Calculated properties

- WMo2S2Se4 (space group Cm), sheet, 1 layer: PBE+D3(BJ) ionization energy 5.37 eV
- fluorite-type Al₂Cu, (111)-oriented surface, t_film = 6.6 Å: r²SCAN mean distance to the nearest neighbour 2.441 Å, distance between the film's outermost nuclei 4.582 Å, shortest distance between two atoms 2.423 Å
- Cs₂ScAgCl₆ (space group #225), neutral vacant Cl site, simulation box of 30 atoms: PBEsol mean outward shift of the defect site's first shell of neighbours -0.640 Å, largest shift of a host atom 1.287 Å
- LiAgCl₂ (space group #160), Mg atom occupying an Ag lattice site, with 25% magnesium: PBE (remark: doubtful: the moment doesn't fit the electron count, so bands are partly filled on this k-mesh) net spin moment of the cell 0.522 μB, largest spin moment on one atom 0.105 μB
- Nb2AsP (space group Imm2), (010) surface, 8.5 Å film: PBEsol work function 4.63 eV
- Hg₃Zn₂CdS₃Se₃ (space group #157), (10-10)-oriented surface, t_film = 18.5 Å: PBEsol surface energy 0.26 J/m²
- gallium(III) antimonide (GaSb), (110)-oriented surface, t_film = 8.6 Å: HSE06 ionization energy 4.92 eV; vs expt.: ionisation energy = 4.91 eV ((110) face)
- SrSi2 (space group P4332), (001) surface, 4.9 Å film: PBE+D3(BJ) (remark: doubtful: it includes the strain energy of another functional's geometry) surface energy 1.10 J/m²